First-principles data

## CoFe3B4 (Pm), -3.6% biaxial strain in the (010) plane
LDA (VWN) results
net moment: 0.36 μB/atom

## rhombohedral AlGaO<sub>3</sub> (#161)
PET-OMAD-S (machine-learned potential) results
volume: 9.1 Å³/atom

## AlSiGeTaO8 (I-4m2), +0.5% biaxial strain in the (001) plane
DFT (r2SCAN) results
strain normal to the (001) plane: -0.354 %

## beta-Li<sub>3</sub>Sb, (111) plane strained biaxially by +1.2%
MACE-MPA-0 (machine-learned potential) results
energy relative to the unstrained cell: 1.548 meV/atom
mean in-plane stress, positive in tension: 1.147 GPa

## rhombohedral FeLa<sub>2</sub>O<sub>6</sub>Sc (#148), at 20 GPa
DFT (r2SCAN) results
net moment: 0.50 μB/atom

## trigonal ordered GaTe<sub>0.5</sub>Se<sub>0.5</sub> (#156), (0001) plane strained biaxially by -0.8%
HSE06@PBE results
calculated smallest direct gap: 1.153 eV
lab value: GaTe0.5Se0.5 (alloy, monoclinic, C2/m): band gap = 1.8 eV (nanostructure, photoluminescence)

## Zr5C3Si2 (R-3m), at 6 GPa
DFT (LDA) results
calculated band gap: 0.00 eV

## hexagonal ordered Si<sub>0.5</sub>Ge<sub>0.5</sub> (#194), same cell size and shape as SiSn
DFT (PBEsol) results
mean distance to the nearest neighbour: 2.808 Å
mean distance from the Ge site to its 6 nearest neighbours: 2.808 Å

## monoclinic N<sub>8</sub>Si<sub>3</sub>Ti<sub>3</sub> (#6)
hybrid DFT (HSE06) results
calculated smallest direct gap: 3.074 eV

## rhombohedral AlInO<sub>3</sub> (#155)
DFT (PBEsol) results
lattice constant a: 5.184 Å
lattice constant c: 13.59 Å
density: 5.977 g/cm³
mean distance to the nearest neighbour: 1.972 Å
shortest distance from In to its first shell of neighbours: 2.072 Å
longest distance from In to its first shell of neighbours: 2.278 Å

## hexagonal ordered AlSe<sub>0.5</sub>S<sub>0.5</sub> (#186)
PET-OMat-S+D3(BJ) (machine-learned potential) results
shear modulus (Hill average): 19.12 GPa
Young's modulus (Hill average): 48.03 GPa
elastic constant C11: 97.82 GPa
elastic constant C12: 28.61 GPa
elastic constant C13: 9.06 GPa
elastic constant C33: 40.75 GPa

## CsLaHf2O6 (P4/mmm)
DFT (PBE) results
lowest optical phonon at the zone centre (negative if imaginary): -72.57 cm⁻¹